First-principles data

| formula | space group | case | observed | theory | volume [Å³/atom] |
|---|---|---|---|---|---|
| ordered MgSe₀.₅Te₀.₅ | R3m | (0001) plane strained biaxially by -3.6% | - | HSE12 | 28.3 |
| SrNiSi | P4/nmm | - | - | HSE06 | 23.5 |
| N₂SeS₂O₂ | C2/c | - | - | HSE06+D3(BJ) | 17.9 |
| Ruddlesden-Popper dibarium stannate | I4/mmm | uniaxial strain ∥ [001]: -1% | unstrained Ba2SnO4 (I4/mmm): volume = 16.17 Å³/atom (diffraction) | HSE06 | 16.3 |